First-principles data

1. norbergite-type Al3BO6, fluorine incorporated on the oxygen sublattice: the study of a defect in DD-RSH-CAM (with r2SCAN's lattice and size correction) DD-RSH-CAM donor transition level below the conduction band minimum 2.74 eV, defect acceptor ionization energy E_A − E_V from DD-RSH-CAM 7.00 eV, DD-RSH-CAM depth of the defect's deepest level from the nearer band edge 2.74 eV
2. Cu2V6O15 (P-1, #2): r²SCAN volume per atom 11.6 Å^3/atom
3. Sm3ReO8 (P21/c, #14): r²SCAN volume per atom 12.8 Å^3/atom; vs experiment: volume 12.89 Å³/atom (diffraction)
4. Na2Ti4Nb4VN11 (R-3m, #166): r²SCAN (remark: the magnetic order is undecided) net magnetization 0.00 μB/atom
5. (111) Hf7RuO16 surface (P1, #1): r²SCAN surface energy γ 1.32 J m⁻²
6. Cu15TaNb4S20 (R3m, #160), zirconium incorporated on the niobium sublattice: the study of a defect (r2SCAN, along one configuration coordinate) acceptor-related photoluminescence bandwidth (room temperature) 0.08 eV
7. Sc6Ti6Ta4C15 (Im-3m, #229): r²SCAN volume per atom 11.5 Å^3/atom
8. LiZr30Ge8N10Te4 (P2/m, #10): r²SCAN volume per atom 18.4 Å^3/atom
9. (310) LiMg2Pd surface (Fm-3m, #225): r²SCAN vacuum work function 3.23 eV
10. (31-1) Pd5S2 surface (C2/c, #15): RPBE vacuum work function 4.82 eV
11. Th3P4-type trihafnium tetranitride: PBEsol theoretical smallest direct gap 1.02 eV; vs experiment: band gap 1.8 eV (cubic (c-Hf3N4))
12. Sn7Ge9O24 (R3, #146): r²SCAN electronic dielectric permittivity ε_el (r2SCAN meta-GGA) 4.07
13. Na4CuAgBi2 (C2/m, #12): r2SCAN+rVV10 net magnetization 0.00 μB/atom
14. CdBeTe2 (I-42d, #122): G0W0 with spin-orbit coupling theoretical E_g 2.75 eV
15. MnAl7Nb8O31F (Pm): r²SCAN ρ_calc 4.34 g/cc, energy above the lowest-energy combination of other phases 28 meV/atom, cohesive energy of the solid 6.55 eV per atom
16. Ti2Co3Ni3 (Pmmm, #47): r²SCAN E_f -0.31 eV per atom
17. NaV2O5 (Pnma, #62): r²SCAN bulk modulus K 62 GPa
18. 2H-aluminum monophosphide, silicon incorporated on the phosphorus sublattice: the study of a defect (r2SCAN, against HSE06's band edges, with one trapped carrier's self-interaction removed) defect formation energy (DFE) with E_F at the center of the band gap, under defect-favoring growth conditions 1.03 eV
19. V2OsB2 (Cmmm, #65), no spin: r²SCAN E_f -0.65 eV per atom
20. TiSi2O6 (Pbca, #61): r²SCAN shear modulus G 73 GPa, tensile modulus 183 GPa
21. Ga2Te2S (Cc, #9): r2SCAN+rVV10 E_f -0.51 eV per atom
22. VSe (P63/mmc), no spin: r2SCAN+rVV10 volume per atom 15.4 Å^3/atom; vs experiment: VSe (P63/mmc): volume 16.59 Å³/atom (diffraction)
23. Ca4MgIr2ICl (I4/mcm): PBEsol volume per atom 24.8 Å^3/atom
24. YTeCl (Pnma, #62): r2SCAN+rVV10 net magnetization 0.00 μB/atom